Computed values

L12 TiCo3 (Pm-3m), compare: mixture / LDA / volume in LDA: 10.62 Å³ per atom / formation energy in LDA: -0.345 eV per atom / largest moment on an atom in LDA: 0.00 μB [expt.: volume = 11.38 Å³/atom (diffraction)]
Pb8Ge7SiF48 (P-1) / PBE0 / energy of formation: -2.63 eV per atom
Cd2Ge2Sb3P (C2, #5) / r2SCAN+rVV10 / bulk modulus: 54 GPa
α-CuV2O6 (P-1) / r2SCAN+rVV10 / shear modulus: 52 GPa / Young's modulus: 131 GPa
rhombohedral Ba$_2$Nb$_{15}$O$_{32}$ (10$\bar{1}$4) (R$\bar{3}$) / r²SCAN / surface energy: 1.20 J/m²
triclinic Bi$_{24}$PtSb$_7$S$_{48}$ (010) (P1) / r2SCAN+rVV10 / surface energy: 0.32 J/m²
monoclinic ordered Mg$_{0.75}$Hg$_{0.25}$FeP$_4$O$_{12}$ (P2) / r2SCAN+U / largest atomic moment: 3.47 μB / magnetisation: 0.00 T / lead of parallel spins over the best other order: -2 meV per magnetic atom
triclinic Ba$_8$SrAu$_4$TaO$_{16}$ (P1) / HSE06 / calculated band gap: 1.59 eV
tetragonal ThOs$_2$Ge$_2$ (I4/mmm) / r²SCAN / volume: 18.4 Å³ per atom
hexagonal SrPt$_3$Cu$_2$ (P6/mmm) / PBEsol / volume: 17.1 Å³ per atom
cubic ZrNi$_4$Pd (F$\bar{4}$3m) / r²SCAN / energy of formation: -0.42 eV per atom
Rh3TlPbS2 (R-3m) / r2SCAN+rVV10 / density: 10.02 g/cm³ / energy above competing phases: 25 meV/atom / cohesive energy: 4.61 eV/atom / states at Fermi level: 0.23 per eV per atom
triclinic Mg$_2$Ag$_6$Ga$_3$ (001) (P$\bar{1}$) / r²SCAN / surface energy: 0.88 J/m²
tetragonal AgIn$_3$As$_2$Te$_2$ (P$\bar{4}$m2) / r2SCAN+rVV10 / density: 5.80 g/cm³ / energy above competing phases: 10 meV/atom / cohesive energy: 3.11 eV/atom
rhombohedral MoCo (0001) (R$\bar{3}$m) / r²SCAN (remark: on the Mo side of (0001), with the saddle 0.47 eV below the gas) / barrier to splitting gaseous H2O in r2SCAN: 0.00 eV
tetragonal Y$_2$MgCu$_2$ (211) (P4/mbm) / r²SCAN / surface energy: 1.15 J/m²